{"formula": "cubic MgRbCl3", "sg": "Pm-3m", "xc": "r2SCAN meta-GGA", "εs": 8}
{"formula": "monoclinic YNa2SbTe4", "sg": "P2/m", "case": "fixed Na2LaSbTe4 cell", "xc": "DFT (PBEsol)", "remark": "doubtful", "εs": 37}
{"formula": "KGaH4", "sg": "F-43m", "xc": "r2SCAN meta-GGA", "εs": 6}
{"formula": "rhombohedral Cd3BeS2Se2", "sg": "R3m", "xc": "DFT (PBEsol)", "remark": "doubtful", "εs": 10}
{"formula": "monoclinic Na3KSiCN4", "sg": "Cm", "xc": "DFT (PBEsol)", "remark": "doubtful", "εs": 18}
{"formula": "tetragonal GaCd2LiS4", "sg": "I-42m", "case": "fixed LiZn2GaS4 cell", "xc": "r²SCAN+D4", "εs": 8}
{"formula": "cubic perovskite YbCsCl3", "sg": "Pm-3m", "case": "+2.4% strain applied along the [110] axis", "xc": "SG4", "εs": 10}
{"formula": "monoclinic Zn2CdMgTe2S2", "sg": "Cm", "xc": "r2SCAN meta-GGA", "εs": 10}
{"formula": "triclinic Zn6S2TeSe3", "sg": "P1", "xc": "r2SCAN meta-GGA", "εs": 10}
{"formula": "CsKS", "sg": "P42/mmc", "xc": "SG4", "εs": 9}
{"formula": "ilmenite SnZnO3", "case": "-1.5% equibiaxial strain in (0001)", "xc": "r2SCAN meta-GGA", "εs": 13}
{"formula": "cubic C", "sg": "Fd-3m", "experiment": "static permittivity = 5.7 (roughly)", "xc": "r2SCAN meta-GGA", "εs": 6}
{"formula": "orthorhombic ZnGeO3", "sg": "Amm2", "case": "+0.8% strain applied along the [010] axis", "xc": "r2SCAN meta-GGA", "εs": 7}
{"formula": "monoclinic AlGa2InSb4", "sg": "Cm", "xc": "r2SCAN meta-GGA", "remark": "doubtful", "εs": 15}
{"formula": "cubic Sc2SrSe4", "sg": "Fd-3m", "xc": "DFT (PBEsol)", "εs": 18}
{"formula": "2H-CuYO2", "case": "shear strain of +1.2% between the [11-20] and [1-100] directions", "xc": "r2SCAN meta-GGA", "εs": 10}